CoTa (space group #221) was studied in RPA@PBEsol (remark: not the ground state; doubtful: it includes the strain energy of another functional's geometry), where its formation energy from the elements equals -0.10 eV/atom.

Within DFT (r2SCAN), PtGe3Ni2Si3 (space group Amm2) (at 4 GPa) (remark: doubtful) is found to have a density of states N(E) averaged over approximately E$_{F}$ ± 0.2 eV of 0.368 states/eV per atom.

Within SevenNet-l3i5 (machine-learned potential), MoO$_{8}$Ta$_{2}$ (space group #35) ((100)-plane biaxial strain: +2.4%) is found to have an average volume per atom of 14.8 Å³/atom.

Co$_{3}$Pd$_{2}$ (space group #164) was studied in EAM (force field), where its bulk modulus B$_{0}$ equals 186 GPa.

Within rVV10, C4H6Se4 (space group P21/c) is found to have a density of states N(E) averaged over approximately E$_{F}$ ± 0.4 eV of 0.180 states/eV per atom.

Within vdW-DF3-opt1, Al$_{4}$Ca$_{2}$Ga$_{3}$Li (space group #115) is found to have an average volume per atom of 19.5 Å³/atom.

Within SOGGA, Cd$_{3}$S$_{3}$SeSn (space group #123) (at the lattice parameters of Cd$_{3}$ZnS$_{3}$Se) is found to have a R(589 nm) of 45.68 %, a refractive index n (λ = 589 nm) of 3.474, an optical constant k at λ = 589 nm of 2.359, a refractive index n (λ = 193 nm) of 1.291 and an optical constant k at λ = 193 nm of 1.955.

Within DFT (LDA), Mn2Ga5 (space group P4/mbm) (at 3 GPa) is found to have a total magnetic moment per atom of 0.52 μ_B/atom. In experiments on Mn2Ga5 (P4/mbm) at ambient pressure, the saturation moment per atom is 0.3871 μB (magnetisation measurement).

Sr2AgO2Br (space group R-3m) was studied in SOGGA, where its optical absorption threshold at 10 per micron equals 3.180 eV, its R(589 nm) equals 14.49 %, its refractive index n (λ = 589 nm) equals 2.229, its optical constant k at λ = 589 nm equals 0.000, its refractive index n (λ = 193 nm) equals 2.215 and its optical constant k at λ = 193 nm equals 0.650.

TiV2Co (space group Immm) was studied in hybrid DFT (HSE06) (remark: without LO-TO splitting), where its top zone-centre optical mode equals 328 cm^-1.

CoPt$_{3}$ (space group #65) was studied in EAM (force field), where its Hill shear modulus equals 79.51 GPa, its VRH Young's modulus equals 217.9 GPa, its Poisson's ratio ν$_{H}$ in the Hill approximation equals 0.370, its polycrystalline longitudinal sound velocity equals 4.490 km s⁻¹, its aggregate shear-wave velocity V$_{S}$ equals 2.037 km s⁻¹ and its Debye temperature derived from elastic moduli equals 284.0 K.

Br$_{6}$RbV (space group #216) was studied in hybrid DFT (HSE06), where its average volume per atom equals 37.0 Å³/atom.

Within DFT (r2SCAN), Br$_{5}$Ga$_{2}$IK$_{2}$ (space group #1) is found to have a hole effective mass (harmonic mean over directions) of 1.440 m₀, a Hill shear modulus of 4.08 GPa, a VRH Young's modulus of 10.98 GPa, a Poisson's ratio ν$_{H}$ in the Hill approximation of 0.345 and a polycrystalline longitudinal sound velocity of 2.204 km s⁻¹.

Within r2SCAN+D3(BJ)-ATM, C$_{10}$H$_{8}$P$_{3}$O$_{6}$V (space group #5) is found to have an average volume per atom of 11.8 Å³/atom.

Within DFT-PBEsol, H8N2ClF (space group F-43m) (at 7.5 GPa) is found to have a m$_{e}$* of 0.43 m₀.

Within DFT-PBEsol, Ba$_{3}$O$_{6}$V$_{2}$ (space group #139) is found to have a density of states N(E) averaged over approximately E$_{F}$ ± 0.4 eV of 0.458 states/eV per atom and a spin polarization around the Fermi energy of 60.17 %.